Formula; Space group; System; Method; Remark; Calculated smallest direct gap [eV]; measured
Pb₂SSe; R-3m; -; r2SCANh; -; 1.126; PbS0.5Se0.5 (alloy, Fm-3m): band gap = 0.33 eV (300 K)
Ge₂Sb₂Te₅; Cm; +3% axial strain in the [001] direction; DFT (PBEsol); doubtful: the gap is so narrow that the bands may be crossed or inverted; 0.175; unstrained Ge2Sb2Te5 (hexagonal, P-3m1): optical gap = 0.5 eV
Y3TlZnP4; P-43m; -; HSE06@PBE; -; 2.284; -
MgZnSe₂; P3m1; -; GW (G0W0 from PBEsol); -; 2.821; -
InAlO3; R3m; +0.8% uniaxial strain along [0001]; HSE06@PBE; -; 3.853; -
NaCuS; P4/nmm; +2% biaxial strain in the (001) plane; WC; -; 0.301; -
Cd₂SeTe; R3m; +2% (0001) biaxial strain; HSE06@PBE; -; 0.774; -
InGaO₃; R-3; -; BLYP; -; 1.901; InGaO3 (β-Ga2O3 type, C2/m): band gap = 3.3 eV (approximate)
rock-salt SrS; Fm-3m; [001] axis strained by +3%, remaining dimensions unchanged; GW (G0W0 from PBEsol); -; 4.507; unstrained SrS (NaCl type, Fm-3m): smallest direct gap = 4.83 eV (single crystal, 2 K, direct gap at X point)
BaPbZr₂O₆; Amm2; -; SCAN; -; 4.226; -
B1 PbTe; -; -; HSE06 hybrid DFT; -; 1.075; smallest direct gap = 0.32 eV (rocksalt, 300 K)
LuSiGeNbO8; I-4m2; on the lattice of LaSiGeNbO8; optB88-vdW; -; 2.905; -
Ga₃AlAs₄; Pm; -; GW (G0W0 from PBEsol); -; 1.040; Ga0.75Al0.25As (alloy, F-43m): band gap = 1.81 eV (film, 300 K, direct, reflectivity)
Zn₆Se₅Te; R3; -; PW91; -; 1.341; -
LiScS₂; P3m1; +2% (0001) biaxial strain; r2SCAN meta-GGA; -; 1.942; -
Al₂PAs; R3m; pressurized to 2 GPa; HSE06@PBE; -; 3.002; -
SnCO₄; Cc; -; DFT (PBE); -; 1.859; -
TiO₂-II; -; +1% axial strain in the [001] direction; PBEsol0; -; 4.928; unstrained TiO2 (anatase, I41/amd): smallest direct gap = 3.98 eV (experiment quoted from earlier work)
In₂Al₄NP₅; Cm; +0.75% axial strain in the [100] direction; r2SCAN meta-GGA; -; 0.271; -
hexagonal LaBr₃; P6₃/m; -2.4% (0001) biaxial strain; HSE06 hybrid DFT; -; 4.697; unstrained LaBr3 (P63/m): optical gap = 5.4 eV (10 K, synchrotron luminescence excitation spectra)
SnSi₃O₈; P2/m; -0.8% (001) biaxial strain; DFT (PBE); -; 2.937; -
MoSeTe; P-6m2; -; HSE06@PBE; -; 1.024; -
AuInS₃; Cc; with the lattice vectors of AuGaS₃; HSE06@PBE; doubtful: the step to a band edge, which was taken from another method's bands, may not hold here; 0.865; -
SrPbTi2O6; Pmm2; at 8 GPa; DFT (PBE); -; 2.210; -
Cs₂SnI₆ double perovskite; -; +1.5% biaxial strain parallel to (001), zero out-of-plane strain; HSEsol; -; 0.721; -
La₂Ti₂O₇; Fd-3m; with the lattice vectors of La₂Zr₂O₇; DFT (PBE); -; 2.600; unstrained La2Ti2O7 (P21): optical gap = 4.0 eV
ZrPtS₄; P2/m; +3% axial strain in the [001] direction; r2SCAN meta-GGA; -; 1.051; -
La₃Ge₂N₃O₄; I-4m2; -; r2SCAN meta-GGA; -; 1.497; -
BiSb₅Se₉; -; two-dimensional (2D) nanosheet; PBE0@PBE; -; 1.744; -
Sr2ZnTeO6; C2/m; -; HSE06@PBE; -; 3.240; band gap = 4.14 eV (powder, 298 K, diffuse reflectance)
ScHS₂; Cmc2₁; +0.5% (010) biaxial strain; PBE+D3(BJ); -; 1.683; -
Cs₂RbTaO₈; I-42m; -; HSE06@PBE; -; 6.052; -